According to DFT (PBEsol), strontium calcium oxide (Sr<sub>3</sub>CaO<sub>4</sub>) (Pm-3m, #221) has a polycrystalline transverse sound velocity of 3.670 km/s and a Debye temperature Θ<sub>D</sub> from the average sound velocity of 478.7 K. At the DFT (PBEsol) level, K<sub>4</sub>Mg<sub>4</sub>SbP<sub>3</sub> (I4mm, #107) shows a polycrystalline transverse sound velocity of 2.757 km/s and a Debye temperature Θ<sub>D</sub> from the average sound velocity of 305.6 K. At the PET-OMAD-S (machine-learned potential) level, Ba4Se3S (Pm-3m) shows a polycrystalline transverse sound velocity of 2.078 km/s and a Debye temperature Θ<sub>D</sub> from the average sound velocity of 211.5 K. According to DFT (PBEsol), Zn<sub>2</sub>STe (P3m1, #156) (+1% biaxial strain in the (0001) plane) has a polycrystalline transverse sound velocity of 2.274 km/s and a Debye temperature Θ<sub>D</sub> from the average sound velocity of 263.1 K. According to DFT (PBEsol), Sr<sub>2</sub>TeS (P4/mmm, #123) has a polycrystalline transverse sound velocity of 2.458 km/s and a Debye temperature Θ<sub>D</sub> from the average sound velocity of 256.3 K. According to PET-OMAD-S (machine-learned potential), the Sc-Ni-Pd compound Sc<sub>2</sub>NiPd (Fm-3m, #225) has a polycrystalline transverse sound velocity of 2.487 km/s and a Debye temperature Θ<sub>D</sub> from the average sound velocity of 327.2 K. According to DFT (PBEsol), GaBP<sub>2</sub> (R3m, #160) has a polycrystalline transverse sound velocity of 4.617 km/s and a Debye temperature Θ<sub>D</sub> from the average sound velocity of 607.6 K. According to PET-OMAD-S (machine-learned potential), ScInSi<sub>2</sub>O<sub>7</sub> (C2, #5) has a polycrystalline transverse sound velocity of 3.936 km/s and a Debye temperature Θ<sub>D</sub> from the average sound velocity of 576.8 K. According to DFT (PBEsol), scandium indium nitride (ScInN<sub>2</sub>) (R3m, #160) (+1.6% biaxial strain in the (0001) plane) has a polycrystalline transverse sound velocity of 3.018 km/s and a Debye temperature Θ<sub>D</sub> from the average sound velocity of 408.2 K. According to DFT (PBEsol), CuPt-ordered InGaP<sub>2</sub> (R3m, #160) has a polycrystalline transverse sound velocity of 2.971 km/s and a Debye temperature Θ<sub>D</sub> from the average sound velocity of 347.9 K. At the DFT (PBEsol) level, rock-salt CdTe shows a polycrystalline transverse sound velocity of 1.720 km/s and a Debye temperature Θ<sub>D</sub> from the average sound velocity of 191.2 K. Experiment gives CdTe (F-43m) a Debye temperature of 160 K (calorimetric, limit T to 0 K). Experiment gives CdTe (zincblende, F-43m) a transverse speed of sound of 1.7 km/s (300 K). According to DFT (LDA), Cs<sub>4</sub>I<sub>3</sub>Cl (Im-3m, #229) has a polycrystalline transverse sound velocity of 1.466 km/s and a Debye temperature Θ<sub>D</sub> from the average sound velocity of 141.4 K. At the DFT (PBEsol) level, antifluorite Mg<sub>2</sub>Si (+3% uniaxial strain along [001]) shows a polycrystalline transverse sound velocity of 4.762 km/s and a Debye temperature Θ<sub>D</sub> from the average sound velocity of 560.7 K. In the lab, unstrained Mg2Si (Fm-3m) shows a Debye temperature of 570 K (from elastic constants, resonant ultrasound). At the DFT (PBEsol) level, AlBP<sub>2</sub> (P3m1, #156) (-3% uniaxial strain along [1-100]) shows a polycrystalline transverse sound velocity of 5.067 km/s and a Debye temperature Θ<sub>D</sub> from the average sound velocity of 672.1 K. According to DFT (PBEsol), Mg<sub>4</sub>SiGe (P4/mmm, #123) has a polycrystalline transverse sound velocity of 4.100 km/s and a Debye temperature Θ<sub>D</sub> from the average sound velocity of 485.8 K. According to DFT (PBEsol), AlBN<sub>2</sub> (P-4m2, #115) (+4.5% biaxial strain in the (001) plane) has a polycrystalline transverse sound velocity of 7.064 km/s and a Debye temperature Θ<sub>D</sub> from the average sound velocity of 1137 K. At the DFT (PBEsol) level, hafnium niobium carbide (Hf<sub>3</sub>NbC<sub>4</sub>) (Pm-3m, #221) shows a polycrystalline transverse sound velocity of 4.177 km/s and a Debye temperature Θ<sub>D</sub> from the average sound velocity of 601.8 K. According to DFT (PBEsol), Ge (+1.5% biaxial strain in the (001) plane) has a polycrystalline transverse sound velocity of 2.990 km/s and a Debye temperature Θ<sub>D</sub> from the average sound velocity of 344.6 K. In experiments on unstrained Ge (Fd-3m), the transverse speed of sound is 3.26 km/s and the Debye temperature is 366 K (calorimetric, low-temperature limit). According to PET-OMAD-S (machine-learned potential), Cd<sub>4</sub>SeS<sub>3</sub> (P-43m, #215) has a polycrystalline transverse sound velocity of 1.748 km/s and a Debye temperature Θ<sub>D</sub> from the average sound velocity of 199.4 K. At the DFT (PBEsol) level, GaAl<sub>3</sub>Sb<sub>2</sub>As<sub>2</sub> (P-4m2, #115) shows a polycrystalline transverse sound velocity of 2.783 km/s and a Debye temperature Θ<sub>D</sub> from the average sound velocity of 311.9 K. According to DFT (PBEsol), hafnium scandium nitride (HfSc<sub>3</sub>N<sub>4</sub>) (Pm-3m, #221) has a polycrystalline transverse sound velocity of 5.176 km/s and a Debye temperature Θ<sub>D</sub> from the average sound velocity of 760.9 K. At the DFT (PBEsol) level, B<sub>2</sub>PSb (R3m, #160) (+3% biaxial strain in the (0001) plane) shows a polycrystalline transverse sound velocity of 4.612 km/s and a Debye temperature Θ<sub>D</sub> from the average sound velocity of 605.4 K. According to DFT (PBEsol), aluminum nitride (AlN) has a polycrystalline transverse sound velocity of 6.068 km/s and a Debye temperature Θ<sub>D</sub> from the average sound velocity of 917.3 K. Measurements on it find a transverse speed of sound of 6333 m/s (wurtzite) and a Debye temperature of 970 K (300 K). At the DFT (PBEsol) level, GeC (R-3m) (+2.4% biaxial strain in the (0001) plane) shows a polycrystalline transverse sound velocity of 4.767 km/s and a Debye temperature Θ<sub>D</sub> from the average sound velocity of 666.0 K.